Calculated properties

crystal & space group & system & method & remark & result & lab value \\
\hline
L12 Pt3Sn & Pm-3m & +2% biaxial strain in the (001) plane & PBEsol & - & resistivity–mean free path product in the basal plane 36.88 10⁻¹⁶ Ω m²; ρλ figure of merit for c-axis transport 27.65 10⁻¹⁶ Ω m²; ΔE vs. the undeformed cell 9.151 meV/atom; mean biaxial stress (tension positive) 4.320 GPa & - \\
NaNbS$_2$ (sodium niobium sulfide) & P6$_3$/mmc, No. 194 & -1% uniaxial deformation along [0001] & r2SCAN & - & theoretical electronic band gap 0.80 eV & - \\
rock-salt OZn & Fm$\bar{3}$m, No. 225 & - & PBEsol & - & theoretical electronic band gap 0.81 eV & OZn (P63mc): band gap 3.3 eV (298 K) \\
2H-S$_2$Sn & - & (0001) plane strained biaxially by -3% & r²SCAN+D3(BJ) & - & volume per atom 22.0 Å³ per atom & - \\
TiAl intermetallic & I4$_1$/amd, No. 141 & - & PET-OMAD-S (machine-learned potential) & without LO-TO splitting & highest-frequency Γ mode without LO–TO splitting 340 cm⁻¹ & - \\
GaAlP$_2$ (gallium aluminum phosphide) & P3m1, No. 156 & - & PET-OMAD-S (machine-learned potential) & - & lattice thermal conductivity at 300 K, averaged over x, y and z 42.70 W m⁻¹ K⁻¹; lattice contribution to the thermal conductivity normal to the c axis at 300 K 46.44 W m⁻¹ K⁻¹; lattice thermal conductivity κ$_L$ along c at 300 K 35.22 W m⁻¹ K⁻¹; average lattice thermal conductivity of the isotopically pure crystal at 300 K 43.68 W m⁻¹ K⁻¹ & - \\
ZrNbC$_2$ (zirconium niobium carbide) & P$\bar{3}$m1, No. 164 & - & PBEsol & - & lowest optical-branch frequency at the BZ center (negative for an imaginary mode) -26.01 cm⁻¹ & - \\
B2 LaMg & - & - & MACE-MPA-0 (machine-learned potential) & - & volume per atom 31.2 Å³ per atom & volume 31.29 Å³/atom (diffraction) \\
GaN (gallium nitride) & - & - & HSE06+D3(BJ) & - & theoretical minimum direct energy gap 3.241 eV & band gap 3.36 eV (bulk) \\
ScInN2 & R3m & - & PBEsol & - & lattice parameter along the a axis 3.483 Å; c 16.85 Å; theoretical density 5.286 g/cm³; average nearest-neighbor distance 2.101 Å & - \\
Be$_2$SeTe & P$\bar{4}$m2, No. 115 & - & PBEsol & - & theoretical density 4.789 g/cm³; average nearest-neighbor distance 2.299 Å; average distance d$_{avg}$ from Te to the 4 nearest atoms 2.396 Å; average distance d$_{avg}$ from Se to the 4 nearest atoms 2.267 Å & - \\
TiF$_2$ (titanium fluoride) & Fm$\bar{3}$m, No. 225 & - & LDA & - & volume per atom 10.5 Å³ per atom & volume 11.42 Å³/atom (diffraction) \\
InAlN2 & R3m & -3% biaxial strain in the (0001) plane & PBE & - & hole effective mass (harmonic mean over directions) 0.348 m₀ & - \\
rock-salt BaTe & Fm-3m & +2% biaxial strain in the (110) plane, other dimensions held & mBJ & - & theoretical electronic band gap 2.29 eV & - \\
WMo$_2$Pt intermetallic & P4/mmm, No. 123 & - & PBEsol & without LO-TO splitting & highest-frequency Γ mode without LO–TO splitting 234 cm⁻¹ & - \\
Hf2TaWN2 & P4mm & - & PBEsol & - & C33 151.5 GPa; C44 53.96 GPa; Voigt-Reuss-Hill Poisson ratio ν$_{VRH}$ 0.335; longitudinal wave velocity of the polycrystalline aggregate 4.197 km s⁻¹; polycrystalline transverse sound velocity 2.093 km s⁻¹; Debye temperature derived from elastic moduli 290.1 K & - \\